Q: What does DFT (r2SCAN) give for NbAgIn₂ (space group No. 123)?
A: The density ρ is 9.234 g/cm^3, the average nearest-neighbor distance ⟨d_NN⟩ is 2.979 angstrom, the a-axis lattice constant is 4.375 angstrom, the lattice parameter c is 4.044 angstrom and the average Ag-site bond length (12 nearest neighbors) is 3.017 angstrom.

Q: What does HISS give for ordered AlP₀.₅Sb₀.₅ (space group No. 8)?
A: The theoretical E_gap is 1.65 eV.

Task: estimate the DFT (PBEsol) result for Cd₃HgMn₂Te₆ (space group No. 156) (remark: not the ground state).
Answer: elastic stiffness constant C44 11.04 GPa, maximum atom-resolved spin moment 4.383 μB, Poisson's ratio ν_H in the Hill approximation 0.361, longitudinal sound speed in the polycrystalline material 3.155 km s⁻¹, polycrystalline shear wave velocity 1.471 km s⁻¹ and elastic Debye temperature θ_D 154.0 K

Q: What does DFT (PBEsol) give for LaInSe₂ (space group No. 31)?
A: The polycrystalline shear wave velocity is 2.183 km s⁻¹ and the elastic Debye temperature θ_D is 244.7 K.

Task: estimate the DFT (PBEsol) result for PbSiO₃ (space group No. 221) (biaxial ε_∥ = -1.5%, (001) plane) (remark: doubtful: two programs disagree under PBEsol).
Answer: low-frequency dielectric constant 171.3

Task: estimate the SevenNet-0+D3(BJ) (machine-learned potential) result for Li₂H₄O₂BrI (space group No. 25) (remark: without LO-TO splitting).
Answer: ω_max(Γ) 3404 cm^-1

Q: What does MACE-MPA-0 (machine-learned potential) give for In₄N₃P (space group No. 121)?
A: The volume is 18.0 Å3/atom.

Task: estimate the MACE-MPA-0 (machine-learned potential) result for Hf₃TiCN₃ (space group No. 38).
Answer: volume 11.3 Å3/atom

Q: What does EAM (force field) give for Ta₂Co (space group No. 140)?
A: The lowest Γ-point phonon frequency excluding acoustic modes (imaginary reported as negative) is 68.19 cm^-1.

Task: estimate the PET-OMAD-S (machine-learned potential) result for Be₃HgTe₄ (space group No. 215) (biaxial ε_∥ = +3%, (110) plane).
Answer: strain energy E_s 14.20 meV per atom and mean biaxial stress (tension positive) 2.958 GPa

Task: estimate the PBEsol+D3(BJ) result for Al₃GaSb₂Bi₂ (space group No. 42) (uniaxially strained by -3% along [010], zero transverse strain).
Answer: theoretical min. direct gap 0.400 eV

Q: What does MACE-MPA-0 (machine-learned potential) give for Al₂In₂PAsSb₂ (space group No. 8) (uniaxially strained by -1.5% along [100])?
A: The volume is 28.3 Å3/atom.

Task: estimate the DFT (PBEsol) result for KLuSe₂ (space group No. 164).
Answer: volume 27.4 Å3/atom

Task: estimate the PET-OMAD-S+D3(BJ) (machine-learned potential) result for ordered InP₀.₅Sb₀.₅ (space group No. 160).
Answer: volume 28.8 Å3/atom

Task: estimate the hybrid DFT (HSE06) result for Ag₂LuGaSe₄ (space group No. 82).
Answer: volume 27.5 Å3/atom

Q: What does DFT (PBEsol) give for ZrIrNiSi₂ (space group No. 119) (at the lattice parameters of ZrCoNiSi₂)?
A: The density of electronic states g(E) within roughly 0.2 eV on either side of the Fermi level is 0.473 states/eV per atom.

Q: What does DFT (PBEsol) give for YMgB₄ (space group No. 191) (superlattice with 2/2 periodicity)?
A: The density of electronic states g(E) within roughly 0.4 eV on either side of the Fermi level is 0.309 states/eV per atom.

Q: What does PBEsol+DMFT give for AlPdGa (space group No. 187)?
A: The largest long-lived d-shell local moment in the paramagnetic state is 0.019 μB, the maximum equal-time d-shell moment is 0.712 μB and the quasiparticle mass enhancement 1/Z is 1.007.

Task: estimate the HSEsol result for Al₃NPAs (space group No. 8).
Answer: theoretical E_gap 0.68 eV

Task: estimate the LAK result for Ti4NiPd (space group Cmmm) (remark: doubtful: it includes the strain energy of another functional's geometry).
Answer: E_form -0.27 eV per atom

Q: What does DFT (r2SCAN) give for YWN₃ (space group No. 11)?
A: The theoretical min. direct gap is 1.750 eV.

Task: estimate the PBEsol+D3 result for Ba2GeO4 (space group I4/mmm) (+2% uniaxial strain along [001]).
Answer: lowest Γ-point phonon frequency excluding acoustic modes (imaginary reported as negative) 106.2 cm^-1

Task: estimate the r2SCAN+D3(BJ) result for Hf₃S₅Te (space group No. 146).
Answer: hole effective mass m_h* harmonically averaged over directions 0.378 m_0 and highest phonon frequency at q = 0 for the cell used in the calculation 318.7 cm^-1

Task: estimate the DFT (r2SCAN) result for PdAg₃ (space group No. 221).
Answer: EPC constant λ 0.117 and electron mean free path (EMFP) at 300 K 49.23 nm

Task: estimate the DFT (PBEsol) result for wurtzite MgTe (space group P63mc).
Answer: bulk modulus B_0 36 GPa

Q: What does r2SCAN+rVV10 give for Rb₂AuAs (space group No. 63)?
A: The volume is 31.8 Å3/atom.

Q: What does DSH give for chalcopyrite MgSiP₂ (strained +0.75% in shear between [100] and [001])?
A: The theoretical min. direct gap is 2.199 eV.
Experiment gives unstrained MgSiP2 (I-42d) a band gap of 2.2 eV.

Q: What does hybrid DFT (HSE06) give for GaIn₄As₃P₂ (space group No. 160) (under an applied pressure of 1 GPa)?
A: The theoretical E_gap is 0.61 eV.

Q: What does DFT (r2SCAN) give for orthorhombic LaGaO₃ (space group No. 62)?
A: The volume is 11.8 Å3/atom.
Experimentally, LaGaO3 (Pnma) has a volume of 11.78 Å³/atom (diffraction).

Q: What does DFT (r2SCAN) give for KNO₂ (space group No. 44)?
A: The E_form is -0.99 eV per atom.
In the lab, KNO2 (rhombic) shows a formation enthalpy of -88.39 kcal/mol (298 K).

Task: estimate the DFT (PBEsol) result for zinc-blende ZnS.
Answer: low-frequency dielectric constant 9.0
Measurements on ZnS (F-43m) find a static permittivity of 8 (polycrystal, hot-pressed, at 8.5-12 GHz).

Task: estimate the DFT (PBEsol) result for CsCdSb (space group No. 129).
Answer: E_form -0.41 eV per atom